Calculated properties

Q: What does GFN1-xTB (tight binding) give for a sheet of Mo2TiS3Se3?
A: The average DOS within approximately ±0.2 eV of the Fermi level is 1.061 states/eV per atom.

Task: estimate the PBE result for MgTaSc2 in Pmm2 (external pressure of 8 GPa) (remark: doubtful: the average over energy may be far from the value at the Fermi level itself, and can even change the other way).
Answer: average DOS within approximately ±0.2 eV of the Fermi level 1.173 states/eV per atom

Q: What does vdW-DF-C09 give for BaAl2SnO6 in P4/mmm?
A: The average DOS within approximately ±0.2 eV of the Fermi level is 0.287 states/eV per atom.

Task: estimate the revTPSS result for Li2AuSn in F-43m (+1.2% biaxial strain in the (111) plane).
Answer: average DOS within approximately ±0.2 eV of the Fermi level 0.255 states/eV per atom and ⟨vF⟩ 10.50 10⁵ m/s

Task: estimate the r2SCAN+rVV10 result for As2P5I3 in Cm (remark: doubtful).
Answer: average DOS within approximately ±0.2 eV of the Fermi level 0.261 states/eV per atom

Q: What does BLYP give for WMo3 in P2/m (-3% equibiaxial strain in (001))?
A: The average DOS within approximately ±0.2 eV of the Fermi level is 0.625 states/eV per atom.

Q: What does PBEsol give for BiNb2Ge2Sb in P4mm (+0.8% equibiaxial strain in (100))?
A: The average DOS within approximately ±0.2 eV of the Fermi level is 0.291 states/eV per atom, the E(ε) − E(0) is 1.703 meV/atom and the mean biaxial stress (tension positive) is 1.846 GPa.

Q: What does rSCAN give for fluorite-type CoSi2 in Fm-3m (-3% biaxial strain parallel to (001), zero out-of-plane strain)?
A: The average DOS within approximately ±0.2 eV of the Fermi level is 0.303 states/eV per atom and the ⟨vF⟩ is 8.206 10⁵ m/s.

Q: What does PBE give for Zn2SSe in R-3m?
A: The average DOS within approximately ±0.2 eV of the Fermi level is 0.218 states/eV per atom and the ⟨vF⟩ is 3.814 10⁵ m/s.

Task: estimate the r2SCAN+SOC result for Ge3C in P3m1 (remark: doubtful).
Answer: average DOS within approximately ±0.2 eV of the Fermi level 0.157 states/eV per atom and ⟨vF⟩ 4.383 10⁵ m/s

Task: estimate the revPBE result for BaCaNb2O6 in P4/mmm (+0.75% equibiaxial strain in (110)).
Answer: average DOS within approximately ±0.2 eV of the Fermi level 0.251 states/eV per atom

Task: estimate the revTPSS result for MnFe5Sn2Ge2 in Cm.
Answer: average DOS within approximately ±0.2 eV of the Fermi level 0.541 states/eV per atom, spin polarization P close to the Fermi level -4.46 % and maximum atom-resolved spin moment 2.280 μB

Q: What does r2SCAN+D3(BJ) give for MoN in C2/m (remark: doubtful: the average over energy may be far from the value at the Fermi level itself, and can even change the other way)?
A: The average DOS within approximately ±0.2 eV of the Fermi level is 0.469 states/eV per atom.

Task: estimate the WC result for simple cubic Se in Pm-3m (at 4.5 GPa).
Answer: average DOS within approximately ±0.2 eV of the Fermi level 0.448 states/eV per atom and ⟨vF⟩ 17.01 10⁵ m/s

Task: estimate the PBE result for CoAuNi2Si4 in Pm (-3% equibiaxial strain in (001)).
Answer: average DOS within approximately ±0.2 eV of the Fermi level 0.333 states/eV per atom

Task: estimate the PBEsol+SOC result for LaH2 in Fm-3m (fixed LuH2 cell).
Answer: average DOS within approximately ±0.2 eV of the Fermi level 0.221 states/eV per atom and ⟨vF⟩ 7.200 10⁵ m/s

Task: estimate the r2SCAN result for ScV3As5 in P-62m.
Answer: average DOS within approximately ±0.2 eV of the Fermi level 0.643 states/eV per atom, spin polarization P close to the Fermi level 29.83 % and maximum atom-resolved spin moment 1.542 μB

Task: estimate the PBE result for beta-Co.
Answer: average DOS within approximately ±0.2 eV of the Fermi level 1.126 states/eV per atom, ⟨vF⟩ 3.798 10⁵ m/s, spin polarization P close to the Fermi level -73.50 %, maximum atom-resolved spin moment 1.669 μB, polycrystalline shear modulus in the Voigt-Reuss-Hill approximation 99.52 GPa and Young's modulus E in the Hill approximation 260.0 GPa
As measured, it has a Young's modulus of 199.7 GPa (β (fcc), 298 K). As measured, Co (P63/mmc) has a shear modulus of 77.47 GPa (polycrystal, averaged literature data, extrapolated to 0 K with empirical linear temperature law). As measured, Co (cubic close-packed (fcc), nanocrystalline, Fm-3m) has an ordered moment of 1.8 μB (film, 21.6 nm, for Co, 300 K, SQUID magnetometry).

Q: What does PBEsol+SOC give for zinc-blende GaBi (+1% axial strain along [110] at fixed cross-section)?
A: The average DOS within approximately ±0.2 eV of the Fermi level is 0.126 states/eV per atom, the E(ε) − E(0) is 0.636 meV/atom and the σ (uniaxial, tension positive) is 0.651 GPa.

Task: estimate the RPBE+SOC result for HfTaN2 in P-6m2 (+1.5% axial strain along [0001] at fixed cross-section).
Answer: average DOS within approximately ±0.2 eV of the Fermi level 0.304 states/eV per atom and ⟨vF⟩ 4.947 10⁵ m/s

Task: estimate the LDA result for WAl2 in P6222 (fixed WSi2 cell).
Answer: average DOS within approximately ±0.2 eV of the Fermi level 0.596 states/eV per atom

Q: What does SCAN give for theta-TaN in P-6m2 (-4.5% equibiaxial strain in (0001))?
A: The average DOS within approximately ±0.2 eV of the Fermi level is 0.026 states/eV per atom, the E(ε) − E(0) is 125.4 meV/atom and the mean biaxial stress (tension positive) is -44.95 GPa.

Task: estimate the r2SCAN result for Ag4SbAs in P4mm.
Answer: average DOS within approximately ±0.2 eV of the Fermi level 0.411 states/eV per atom

Q: What does r2SCAN give for alpha-MoB2 in P6/mmm?
A: The average DOS within approximately ±0.2 eV of the Fermi level is 0.478 states/eV per atom and the ⟨vF⟩ is 6.657 10⁵ m/s.

Task: estimate the PBE result for L12 MnNi3 in Pm-3m (-2.25% equibiaxial strain in (001)).
Answer: average DOS within approximately ±0.2 eV of the Fermi level 1.003 states/eV per atom, ⟨vF⟩ 2.625 10⁵ m/s, spin polarization P close to the Fermi level 1.21 %, maximum atom-resolved spin moment 3.120 μB, E(ε) − E(0) 9.686 meV/atom and mean biaxial stress (tension positive) -6.153 GPa
Experiment gives unstrained MnNi3 (Pm-3m) an ordered moment of 3.15 μB (for Mn, atomically ordered alloy, approximate value).

Task: estimate the PBE result for BeTe in Fm-3m.
Answer: average DOS within approximately ±0.2 eV of the Fermi level 0.252 states/eV per atom, ⟨vF⟩ 6.820 10⁵ m/s and E − EWZ 438.7 meV/atom

Q: What does r2SCAN give for Nb4AsP3 in Pmm2?
A: The average DOS within approximately ±0.2 eV of the Fermi level is 0.127 states/eV per atom.

Task: estimate the PBE result for PdNi in R-3m (started as CuPt type).
Answer: average DOS within approximately ±0.2 eV of the Fermi level 1.633 states/eV per atom, ⟨vF⟩ 2.843 10⁵ m/s, spin polarization P close to the Fermi level -76.88 %, maximum atom-resolved spin moment 0.803 μB and ΔE (vs. R-3m phase) 6.50 meV/atom

Task: estimate the PBE+D3(BJ) result for HfVSe4 in P2/m (fixed HfTaSe4 cell).
Answer: average DOS within approximately ±0.2 eV of the Fermi level 0.469 states/eV per atom, spin polarization P close to the Fermi level 74.83 %, maximum atom-resolved spin moment 1.252 μB, Drude plasma energy ħω_p averaged over directions 1.986 eV and directionally averaged resistivity–mean free path product 43.59 10⁻¹⁶ Ω m²

Task: estimate the rev-vdW-DF2 result for TiNbAl6 in C2/m (-2% equibiaxial strain in (100)).
Answer: average DOS within approximately ±0.2 eV of the Fermi level 0.299 states/eV per atom, E(ε) − E(0) 11.94 meV/atom and mean biaxial stress (tension positive) -6.399 GPa

Q: What does PBEsol give for Pt7Ni in P2/m (+2% equibiaxial strain in (001))?
A: The average DOS within approximately ±0.2 eV of the Fermi level is 1.724 states/eV per atom, the spin polarization P close to the Fermi level is -18.28 %, the maximum atom-resolved spin moment is 0.755 μB, the E(ε) − E(0) is 13.48 meV/atom and the mean biaxial stress (tension positive) is 7.105 GPa.

Q: What does WC give for PbHgSe2 in R-3m (external pressure of 1 GPa)?
A: The average DOS within approximately ±0.2 eV of the Fermi level is 0.225 states/eV per atom and the ⟨vF⟩ is 4.847 10⁵ m/s.